Calculated properties

crystal, space group, system, theory, remark, result, experiment
In2AlN3, Immm, -, DFT-PBEsol, -, me* 0.14 m0, -
Ti3Ag, Pm-3m, -, EAM (force field), -, bulk elastic modulus 101 GPa, -
HfSnS4, P-4m2, at 3 GPa, MACE-MPA-0 (machine-learned potential), -, atomic volume 21 A^3/atom, -
ordered Ga0.75Al0.25N, P-43m, -, DFT-PBE, -, atomic volume 12 A^3/atom, -
Li2MnSi2O6, C2/c, -, DFT-r2SCAN, -, total magnetic moment per atom 0.5 μB per atom, -
GeC, F-43m, on the lattice of SiC, DFT-r2SCAN, -, hole conductivity effective mass (directional harmonic mean) 0.359 m0; G_VRH 185.3 GPa; aggregate Young's modulus Y (VRH) 468.9 GPa; elastic constant C12 255.8 GPa; elastic constant C44 253.4 GPa; Poisson's ratio (Voigt–Reuss–Hill average) 0.266, -
LiAg2Cl6, P321, -, PBE+D3(BJ), -, DOS near EF (about ±0.2 eV) 0.538 states/eV per atom, -
3C-BaRuO3, -, -, DFT-PBE, -, cell parameter a 4.058 Å; density ρ 7.118 g/cm3; mean nearest-neighbour distance 2.197 Å, a = 4.006 Å (powder X-ray diffraction)
GaAlBN3, Cm, at 16 GPa, rev-vdW-DF2, doubtful, hole conductivity effective mass (directional harmonic mean) 0.882 m0, -
Sn2GePb, P3m1, -, PET-MAD-S 1.6 (machine-learned potential), -, bulk elastic modulus 42 GPa, -
Co5Cu, P-62m, -, RPBE, -, theoretical Eg 0.0 eV, -
MgCdCo2O4, Pm, -, DFT-PBEsol, not the ground state, ΔEf -1.2 eV/atom, -
GeSb2S4, R3m, -0.8% biaxial strain parallel to (0001), rev-vdW-DF2, -, cell parameter a 3.833 Å; c 38.06 Å; density ρ 4.570 g/cm3; mean nearest-neighbour distance 2.654 Å; minimum first-shell coordination distance d_min of S 2.518 Å; longest S–X distance (X = first-shell neighbor) 2.908 Å, -
Cu2CdSnO4, P4mm, -, r²SCAN+rVV10, doubtful, maximum local spin moment 0.208 Bohr magnetons, -
ordered WSe1.25Te0.75, Pm, -, rev-vdW-DF2, -, hole conductivity effective mass (directional harmonic mean) 1.184 m0, -
FeNi2, I4/mmm, +1.6% biaxial strain parallel to (001), EAM (force field), -, atomic volume 11 A^3/atom, -